DFT results

CaNi5Si3 in Cmcm, compare: mixture by GGA-PBE -> volume per atom (PBE) 13.97 Å3/atom, formation energy (DFT-PBE) -0.597 eV per atom
chromyl fluoride (CrO2F2) in #43, compare: mixture by GGA-PBE -> volume per atom (PBE) 22.13 Å3/atom, formation energy (DFT-PBE) -1.989 eV per atom [observed: CrO2F2 (P21/c): volume = 12.49 Å³/atom (153 K, diffraction)]
potassium tantalate (KTaO3) in #46, compare: structure by GGA-PBE -> volume per atom (PBE) 15.99 Å3/atom, formation energy (DFT-PBE) -2.617 eV per atom [observed: KTaO3 (Pm-3m): volume = 12.69 Å³/atom (298 K, diffraction); KTaO3 (perovskite, Pm-3m): formation enthalpy = -1408 kJ/mol (powder, calorimetry)]
magnesium cyanamide (MgCN2) in #166, compare: mixture by GGA-PBE -> volume per atom (PBE) 11.20 Å3/atom, formation energy (DFT-PBE) -0.597 eV per atom [observed: formation enthalpy = -60.3 kcal/mol, or -0.654 eV/atom (298 K)]
Cs2Mn3Te4 in #72, compare: mixture by GGA-PBE -> volume per atom (PBE) 35.41 Å3/atom, formation energy (DFT-PBE) -0.589 eV per atom, largest local magnetic moment in PBE 4.08 Bohr magnetons [observed: volume = 35.18 Å³/atom (108 K, diffraction)]
Li2Cu2Co5O10 in #164, compare: mixture by GGA-PBE -> volume per atom (PBE) 9.55 Å3/atom, formation energy (DFT-PBE) -1.136 eV per atom, largest local magnetic moment in PBE 0.34 Bohr magnetons
Cs3Zr2Cl9 in R-3c, compare: mixture by GGA-PBE -> volume per atom (PBE) 33.52 Å3/atom, formation energy (DFT-PBE) -1.971 eV per atom
cubic cesium potassium antimonide, compare: elements by GGA-PBE -> volume per atom (PBE) 41.91 Å3/atom, formation energy (DFT-PBE) -0.400 eV per atom
AgSbCl in #164, compare: mixture by GGA-PBE -> volume per atom (PBE) 30.80 Å3/atom, formation energy (DFT-PBE) -0.322 eV per atom
Ba2BC2N2(CN) in #8, compare: mixture by GGA-PBE -> volume per atom (PBE) 18.99 Å3/atom, formation energy (DFT-PBE) -0.332 eV per atom
LaRuSi in P4/nmm, compare: unasked by GGA-PBE -> volume per atom (PBE) 21.65 Å3/atom, formation energy (DFT-PBE) -0.782 eV per atom [observed: volume = 20.92 Å³/atom (diffraction)]
Co4ZnAl3 in #229, compare: mixture by GGA-PBE -> volume per atom (PBE) 11.65 Å3/atom, formation energy (DFT-PBE) -0.443 eV per atom
full-Heusler LiPd2Si, compare: mixture by GGA-PBE -> volume per atom (PBE) 13.17 Å3/atom, formation energy (DFT-PBE) -0.691 eV per atom
La(CN2)I in #11, compare: mixture by GGA-PBE -> volume per atom (PBE) 23.19 Å3/atom, formation energy (DFT-PBE) -0.956 eV per atom
MgTa3H5 in Cm, compare: mixture by GGA-PBE -> volume per atom (PBE) 9.59 Å3/atom, formation energy (DFT-PBE) -0.170 eV per atom
Ba2NiTaO6 in #166, compare: mixture by GGA-PBE -> volume per atom (PBE) 14.24 Å3/atom, formation energy (DFT-PBE) -2.432 eV per atom, largest local magnetic moment in PBE 1.60 Bohr magnetons
ordered Ba0.5Ca0.5Cl2 in #15, compare: mixture by GGA-PBE -> volume per atom (PBE) 31.15 Å3/atom, formation energy (DFT-PBE) -2.528 eV per atom
BaZn2 in #74, compare: mixture by GGA-PBE -> volume per atom (PBE) 26.61 Å3/atom, formation energy (DFT-PBE) -0.205 eV per atom
ThNiSn in #216, compare: elements by GGA-PBE -> volume per atom (PBE) 23.81 Å3/atom, formation energy (DFT-PBE) -0.687 eV per atom [observed: volume = 23.35 Å³/atom (diffraction)]
ZrTa2ReOs2 in #123, compare: mixture by GGA-PBE -> volume per atom (PBE) 16.73 Å3/atom, formation energy (DFT-PBE) -0.402 eV per atom
S-phase MgCuAl2, compare: elements by GGA-PBE -> volume per atom (PBE) 16.62 Å3/atom, formation energy (DFT-PBE) -0.186 eV per atom [observed: volume = 16.55 Å³/atom (diffraction), formation enthalpy = -63.22 kJ/mol]
PdBi2 in #58, compare: structure by GGA-PBE -> volume per atom (PBE) 27.44 Å3/atom, formation energy (DFT-PBE) -0.203 eV per atom [observed: PdBi2 (I4/mmm): volume = 24.46 Å³/atom (diffraction)]
KNi4Sb2 in R-3m, compare: mixture by GGA-PBE -> volume per atom (PBE) 19.65 Å3/atom, formation energy (DFT-PBE) -0.226 eV per atom
WNiP in #189, compare: mixture by GGA-PBE -> volume per atom (PBE) 12.44 Å3/atom, formation energy (DFT-PBE) -0.362 eV per atom
La2O2I in #129, compare: mixture by GGA-PBE -> volume per atom (PBE) 28.66 Å3/atom, formation energy (DFT-PBE) -2.802 eV per atom
MgTi2Rh5Pd4 in #25, compare: mixture by GGA-PBE -> volume per atom (PBE) 14.78 Å3/atom, formation energy (DFT-PBE) -0.560 eV per atom
MgBe2H6 in #72, compare: mixture by GGA-PBE -> volume per atom (PBE) 9.79 Å3/atom, formation energy (DFT-PBE) -0.082 eV per atom
Hf2W2SiH5 in #129, compare: mixture by GGA-PBE -> volume per atom (PBE) 9.97 Å3/atom, formation energy (DFT-PBE) -0.292 eV per atom
rock-salt niobium carbide, compare: mixture by GGA-PBE -> volume per atom (PBE) 11.28 Å3/atom, formation energy (DFT-PBE) -0.543 eV per atom [observed: volume = 11.16 Å³/atom (diffraction), formation enthalpy = -139.8 kJ/mol, or -0.7245 eV/atom (fcc, 298 K)]
Ta2CN2 in #164, compare: mixture by GGA-PBE -> volume per atom (PBE) 14.43 Å3/atom, formation energy (DFT-PBE) -0.614 eV per atom
Sr3CaHfO6 in R-3c, compare: mixture by GGA-PBE -> volume per atom (PBE) 15.54 Å3/atom, formation energy (DFT-PBE) -2.998 eV per atom
potassium cyanide (KCN) in #160, compare: mixture by GGA-PBE -> volume per atom (PBE) 20.56 Å3/atom, formation energy (DFT-PBE) -0.225 eV per atom [observed: KCN (Fm-3m): formation enthalpy = -113 kJ/mol (298 K)]